[MACE-MPA-0 (machine-learned potential)] Ca3ZnO in Pm-3m, no. 221, under biaxial strain of -2% in the (110) plane: energy relative to the unstrained cell = 5.643 meV/atom, mean in-plane stress, positive in tension = -1.994 GPa
[HSE] Pb5Se3Te2 in C2/m, no. 12, pressure: 1.5 GPa: computed band gap = 0.84 eV
[GGA-PBEsol] AgSbSe in Pnma, no. 62, uniaxial strain ∥ [001]: -1.6%: volume = 28.4 Å³/atom
[GGA-PBEsol] CoCu4Al7 in Cmm2, at 16 GPa: volume = 12.5 Å³/atom
[GGA-PBEsol] Nb6FeRh in Pm-3: lowest optical phonon at the zone centre (negative if imaginary) = 117.6 cm⁻¹
[GGA-PBEsol] BaCaMg4P4 in Cmme, no. 67: volume = 22.2 Å³/atom
[rev-vdW-DF2] WVS2Te2 in P-6m2, no. 187, spins antiparallel between neighbouring (0001) planes: volume = 20.7 Å³/atom
[TM] Ti2CrPt9 in P4/mmm, no. 123: net magnetic moment = 0.27 μB/atom
[DFT-LDA] Cs2MnF6 in P-3m1, no. 164, under biaxial strain of +2% in the (0001) plane (remark: doubtful): mean electron effective mass = 7.39 m_e
[rev-vdW-DF2] GaAlSb2 in P63mc, no. 186: volume = 28.2 Å³/atom
[RS-DDH] wolframite-type MgWO4: computed smallest direct gap = 5.574 eV; vs experimental value: band gap = 4.06 eV (wolframite, monoclinic)
[MACE-MPA-0 (machine-learned potential)] Mn3Pd5 in P2/m: volume = 15.4 Å³/atom
[r²SCAN+D3(BJ)] 2H-NbS2, uniaxial strain ∥ [11-20]: -2%: density of states within about 0.2 eV of the Fermi level = 0.850 states/eV per atom, energy relative to the unstrained cell = 4.172 meV/atom, uniaxial stress, positive in tension = -3.501 GPa
[GGA-PBEsol] Fe9Al2Pt in P-3m1: volume = 11.8 Å³/atom
[PET-OMAD-S (machine-learned potential)] In6AlP5Sb2 in R3m, no. 160: formation energy = -0.14 eV/atom
[HSE] tetragonal Nb5Ge3, pressure: 15 GPa: computed band gap = 0.00 eV; vs experimental value: Nb5Ge3 (I4/mcm) at ambient pressure: band gap = 0 eV (a metal, no gap)
[HSE06+D3] HfTeHI in R3m, no. 160: volume = 22.4 Å³/atom
[rVV10] octafluoronaphthalene (C10F8) (remark: without LO-TO splitting): highest zone-center phonon frequency = 1628 cm-1
[r²SCAN] In4NAs3 in Pmm2, no. 25, under biaxial strain of +0.75% in the (001) plane: longest distance from In to its first shell of neighbours = 2.611 Å, strain normal to the (001) plane = -0.910 %
[GGA-PBEsol] In4GaN4As in I-4m2, no. 119: density of states within about 0.2 eV of the Fermi level = 0.157 states/eV per atom, shear modulus (Hill average) = 30.77 GPa, Young's modulus (Hill average) = 84.77 GPa, elastic constant C11 = 166.3 GPa, elastic constant C12 = 85.33 GPa, elastic constant C13 = 98.51 GPa
[GGA-PBEsol] LaOs2Ga2C in P4/mmm, no. 123: volume = 15.9 Å³/atom
[r²SCAN] SrHOBr in P63mc, no. 186, lattice parameters set to SrHOCl values: computed band gap = 5.51 eV
[r²SCAN] HfTiCoIn in P4mm, no. 99, uniaxial strain ∥ [110]: +2%: net magnetic moment = 0.38 μB/atom
[GGA-PBEsol] Fe3CoPt4Ni4 in Pmm2, +3.6% shear strain between [001] and [100]: net magnetic moment = 1.21 μB/atom